{"formula": "Al8Cu2PtRu", "sg": "C222", "case": "neutral antisite Pt on the Cu sublattice (Pt_Cu) (next to 8 Al and 2 Ru), 36 atoms per supercell", "xc": "DFT-PBEsol", "electronic density of states near the Fermi level (within about 0.4 eV) [states/eV per atom]": 0.414}
{"formula": "ordered TiSi0.5Ge1.5", "sg": "C2", "xc": "PW91", "remark": "doubtful: it includes the strain energy of another functional's geometry", "ΔH_f [eV atom⁻¹]": -0.41}
{"formula": "VTaC", "sg": "P3m1", "case": "neutral vacancy on the C sublattice (v_C), 27-atom supercell, referenced to the pure elements", "xc": "DFT-PBE", "E_form [eV]": 2.70}
{"formula": "wurtzite boron monophosphide", "case": "substitutional Ge impurity at the P site (Ge_P), substitution level 1/18", "xc": "SCAN", "calculated max. energy gap near E_F [eV]": 1.042, "calculated HOMO-LUMO energy gap ΔE_HL [eV]": 0.000, "measured": "undoped BP (F-43m): band gap = 2.0 eV (300 K)"}
{"formula": "anti-CdI2-type dititanium monoxide(11-20) surface", "case": "6.0 Å thick film", "xc": "MACE-MPA-0 (machine-learned potential)", "γ_surf [J m⁻²]": 1.83}
{"formula": "tantalum disulphide (TaS2)", "sg": "R-3m", "case": "two-dimensional crystal, 5-layer stack", "xc": "vdW-DF2", "electronic density of states near the Fermi level (within about 0.2 eV) [states/eV per atom]": 0.656}
{"formula": "Cs2SiSe3", "sg": "C2/m", "case": "substitutional Al impurity at the Si site (Al_Si), Al doping level: 25%", "xc": "DFT-r2SCAN", "remark": "doubtful: the moment doesn't fit the electron count, so bands are partly filled on this k-mesh", "cell spin magnetic moment [Bohr magnetons]": 0.863, "maximum atom-resolved spin moment [Bohr magnetons]": 0.156}
{"formula": "W7Ti", "sg": "P2/m", "case": "neutral antisite W on the Ti sublattice (W_Ti), 32 atoms per supercell", "xc": "DFT-PBE", "electronic density of states near the Fermi level (within about 0.4 eV) [states/eV per atom]": 0.452}
{"formula": "WMoGe2Si2", "sg": "Cmmm", "case": "(010) surface, 4.0 Å film", "xc": "DFT-PBE", "work function Φ [eV]": 4.49}
{"formula": "NbMo2CN2", "sg": "P3m1", "xc": "DFT-r2SCAN", "remark": "doubtful: it includes the strain energy of another functional's geometry", "ΔH_f [eV atom⁻¹]": -0.60}
{"formula": "anatase hafnium(IV) oxide(001) surface", "case": "13.1 Å thick film", "xc": "HSE06@PBE", "calculated electronic band gap [eV]": 5.44, "measured": "bulk HfO2 (monoclinic, P21/c): band gap = 5.8 eV"}
{"formula": "SnTaSe4", "sg": "P2/m", "case": "substitutional Bi impurity at the Sn site (Bi_Sn), substitution level 1/4", "xc": "optB88-vdW", "electronic density of states near the Fermi level (within about 0.4 eV) [states/eV per atom]": 0.336}
{"formula": "GeAs5Te9", "sg": "Cm", "case": "two solute atoms far from each other", "xc": "DFT (LDA)", "remark": "doubtful: it includes the strain energy of another functional's geometry", "energy change ΔE on forming the pair from isolated defects [eV]": -0.055}
{"formula": "GaTaTe4", "sg": "P2/m", "xc": "DFT-r2SCAN", "remark": "doubtful: it includes the strain energy of another functional's geometry", "ΔH_f [eV atom⁻¹]": -0.23}
{"formula": "MgCd2ZnS4", "sg": "Cm", "case": "(010) surface, 10.0 Å film", "xc": "PBEsol+D3", "CBM depth below vacuum [eV]": 3.81}
{"formula": "φ-AgIn2", "sg": "I4/mcm", "xc": "DFT-r2SCAN", "electronic density of states near the Fermi level (within about 0.4 eV) [states/eV per atom]": 0.363}
{"formula": "ordered Zr0.5Ti0.5N", "sg": "R-3m", "case": "substitutional vanadium impurity at the Ti site, V doping level: 25%", "xc": "DFT-PBEsol", "remark": "doubtful", "cell spin magnetic moment [Bohr magnetons]": 0.953}
{"formula": "PtNiGe", "sg": "Pmmn", "xc": "vdW-DF-C09", "electronic density of states near the Fermi level (within about 0.2 eV) [states/eV per atom]": 0.515}
{"formula": "WTi(100) surface", "sg": "Cmmm", "case": "9.4 Å thick film", "xc": "DFT-PBE", "electronic density of states near the Fermi level (within about 0.2 eV) [states/eV per atom]": 1.375}
{"formula": "Ag2KAsO4(100) surface", "sg": "I-42m", "case": "14.7 Å thick film", "xc": "revPBE+D3(BJ)", "CBM depth below vacuum [eV]": 4.46}
{"formula": "AsP(11-20) surface", "sg": "R3m", "case": "16.3 Å thick film", "xc": "DFT-PBEsol", "mean distance to the closest neighbouring atom [Å]": 2.352, "vertical distance between the film's topmost and bottommost nuclei [Å]": 14.39, "shortest interatomic distance [Å]": 2.288}
{"formula": "L12 InAg3", "xc": "DFT-PBE", "electronic density of states near the Fermi level (within about 0.2 eV) [states/eV per atom]": 0.308, "average electron speed at the Fermi level [10⁵ m/s]": 12.22}
{"formula": "C49 TiSi2", "sg": "Cmcm", "case": "(001) surface, 5.4 Å film", "xc": "DFT-PBE", "γ_surf [J m⁻²]": 1.70}
{"formula": "K2ClBr", "sg": "R-3m", "case": "(10-10) surface, 5.1 Å film", "xc": "MACE-MPA-0 (machine-learned potential)", "γ_surf [J m⁻²]": 0.26}
{"formula": "aluminium (Al)", "case": "(001) surface, 14.1 Å thick film", "xc": "DFT (LDA)", "electronic density of states near the Fermi level (within about 0.2 eV) [states/eV per atom]": 0.447}
{"formula": "W2S3Se", "sg": "C2/m", "xc": "PBE0@PBE", "calculated electronic band gap [eV]": 1.95}
{"formula": "In3PAs2(100) surface", "sg": "I-4m2", "case": "6.4 Å thick film", "xc": "DFT-r2SCAN", "γ_surf [J m⁻²]": 0.66}
{"formula": "MoSi4C5", "sg": "P3m1", "case": "neutral vacancy on the C sublattice (V_C) (site 4 of 5), 40-atom supercell, referenced to the pure elements", "xc": "DFT-r2SCAN", "E_form [eV]": 2.76}
{"formula": "In4CdAs4S(11-20) surface", "sg": "R3m", "case": "4.3 Å thick film", "xc": "r²SCAN+D3(BJ)", "remark": "doubtful: it includes the strain energy of another functional's geometry", "γ_surf [J m⁻²]": 0.54}
{"formula": "In4AgNi(100) surface", "sg": "I422", "case": "6.8 Å thick film", "xc": "DFT-PBE", "mean distance to the closest neighbouring atom [Å]": 2.665, "vertical distance between the film's topmost and bottommost nuclei [Å]": 5.795, "shortest interatomic distance [Å]": 2.622}
{"formula": "CuAsN2", "sg": "I-42d", "xc": "DFT (LDA)", "lattice parameter a [Å]": 4.513, "lattice parameter c [Å]": 8.497, "density ρ [g cm⁻³]": 6.390, "mean distance to the closest neighbouring atom [Å]": 1.874, "shortest interatomic distance [Å]": 1.827}
{"formula": "VAlTe4", "sg": "P2/m", "case": "two-dimensional crystal, 1-layer", "xc": "PBE+D3(BJ)", "electronic density of states near the Fermi level (within about 0.2 eV) [states/eV per atom]": 0.596, "spin polarization around the Fermi energy [%]": 50.63}